DFT results

formula	symmetry	system	measured	theory	remark	result
AlSc2In3N6	P3m1	-	-	PBEsol	-	εs 38.3
PdPt5Ag2	Immm	+1.6% uniaxial strain along [001]	-	r²SCAN	without LO-TO splitting	maximum zone-center phonon frequency (no LO-TO splitting) 212 cm⁻¹
CaIrRuGe2	I-4m2, tetragonal	-	-	HSE06	-	formation energy -0.72 eV per atom
Ti3HfCN3	I4mm	-	-	r²SCAN	-	formation energy -1.73 eV per atom
scheelite-type scandium orthovanadate	-	-1.5% biaxial strain in the (001) plane	unstrained ScVO4 (I41/amd): optical gap = 3.49 eV (77 K, lowest band of the luminescence excitation spectrum)	PBEsol	-	calculated minimum direct band gap 2.422 eV
Pb3Si11	I-4m2, tetragonal	-	-	HSE06	-	electronic density of states near the Fermi level (within about 0.4 eV) 0.057 states/eV per atom
SrTe	P63/mmc	-1.2% uniaxial strain along [11-20]	unstrained SrTe (Fm-3m): smallest direct gap = 3.6 eV (optical spectroscopy)	GW (G0W0 from r2SCAN)	-	calculated minimum direct band gap 3.448 eV
NaCdIrH6	F-43m, cubic	-	-	r²SCAN	without LO-TO splitting	maximum zone-center phonon frequency (no LO-TO splitting) 2140 cm⁻¹
ordered In0.6Ga0.2Al0.2Sb	R3m, rhombohedral	-	-	PET-OMAD-S (machine-learned potential)	-	Voigt–Reuss–Hill shear modulus 21.90 GPa; E_VRH 56.39 GPa; C11 76.45 GPa; C12 27.82 GPa; C13 26.78 GPa; C33 82.73 GPa
monoclinic magnesium wolframate	-	-1% biaxial strain in the (001) plane	-	HSE06	-	longest O bond length in the first coordination shell 2.119 angstrom; out-of-plane strain ε⊥ for the (001) orientation 0.676 %
stannite-type Cu2HgSnSe4	-	-	-	r²SCAN	without LO-TO splitting	maximum zone-center phonon frequency (no LO-TO splitting) 229 cm⁻¹
WRu2Ni	I4/mmm	-	-	HISS	without LO-TO splitting	maximum zone-center phonon frequency (no LO-TO splitting) 250 cm⁻¹
Zn5NiO6	C2/m, monoclinic	+1.5% shear strain between [100] and [010]	-	PET-OMat-S (machine-learned potential)	without LO-TO splitting	maximum zone-center phonon frequency (no LO-TO splitting) 487 cm⁻¹
digallium pentatelluride (Ga2Te5)	I4/m, tetragonal	+3.6% shear strain between [001] and [110]	Ga2Te5 (I4/m): smallest direct gap = 1.36 eV (film, optical absorption corrected for scattering)	LDA+SOC	-	calculated minimum direct band gap 0.922 eV
CdPbS2	R3m	on the lattice of CdHgS2	-	MACE-MPA-0 (machine-learned potential)	without LO-TO splitting	maximum zone-center phonon frequency (no LO-TO splitting) 317 cm⁻¹
PtMn	Pm-3m, cubic	on the lattice of NiMn	unstrained PtMn (P4/mmm): band gap = 0 eV (metallic, no gap)	GW (G0W0 from PBE)	-	calculated E_gap 0.00 eV
Li4Si2SeS5	P1	-	-	HSE06	-	calculated E_gap 4.30 eV
MgInNO	Pmc2_1, orthorhombic	-	-	HSE06	-	formation energy -1.13 eV per atom
WVC2	R-3m	-	-	rev-vdW-DF2	-	electronic density of states near the Fermi level (within about 0.2 eV) 0.535 states/eV per atom; ⟨vF⟩ 5.602 10⁵ m/s
As4S3O	P1, triclinic	+3% biaxial strain in the (001) plane	-	r2SCAN+D3(BJ)	-	cell length a 5.664 angstrom; lattice parameter b 5.686 angstrom; c 6.463 angstrom; D_calc 3.678 g cm⁻³; mean NN distance 2.126 angstrom; shortest S–neighbor distance in the first coordination shell 2.273 angstrom
CuIn2SbSe2	I-4m2, tetragonal	on the lattice of CuIn2AsSe2	-	r²SCAN	-	mean NN distance 2.516 angstrom; average Sb-site bond length (4 nearest neighbors) 2.716 angstrom
Sr3Ca2Bi2O2	P-4m2	-	-	vdW-DF-cx	without LO-TO splitting	maximum zone-center phonon frequency (no LO-TO splitting) 396 cm⁻¹
monoclinic WO3	P21/c	-3% uniaxial strain along [100], other dimensions held	-	HSE06	doubtful	strain energy Es 3.311 meV atom⁻¹; applied uniaxial stress (σ > 0 for tension) -1.991 GPa
Pb3Sc4O9	R-3, rhombohedral	on the lattice of Ba3Sc4O9	-	HSE06	-	mean NN distance 2.184 angstrom; average Pb-site bond length (first coordination sphere) 2.823 angstrom
chalcopyrite silver thioaluminate	-	at 0.5 GPa	AgAlS2 (I-42d) at ambient pressure: volume = 20.80 Å³/atom (diffraction)	PBEsol	-	cell volume per atom 20.5 A^3/atom
ordered Ta0.5Nb0.5Mn	P4/mmm, tetragonal	on the lattice of HfNbMn2	-	r²SCAN	-	mean NN distance 2.683 angstrom; average Ta-site bond length (8 nearest neighbors) 2.681 angstrom
LaScCuSi2	I-4m2, tetragonal	-	-	r²SCAN	-	cell volume per atom 19.9 A^3/atom
Co2NiZnN	P4/mmm, tetragonal	-	-	HSE06	-	calculated E_gap 0.00 eV
KNa3SiCN4	Cm, monoclinic	-	-	PBEsol	doubtful	average electronic part of the relative permittivity 3.508; zero-frequency electronic refractive index (directional average) 1.873
SnPb5Si2	Amm2, orthorhombic	-	-	LDA	-	electronic density of states near the Fermi level (within about 0.2 eV) 0.228 states/eV per atom
rubidium iodate (RbIO3)	Pmn2_1, orthorhombic	-	-	PET-OMat-S (machine-learned potential)	-	wavenumber of the lowest-lying optical phonon at the Brillouin zone centre (negative if imaginary) -39.85 cm⁻¹
CaPd2Ag4	I4/mmm, tetragonal	-	-	HSE06	-	B0 87 GPa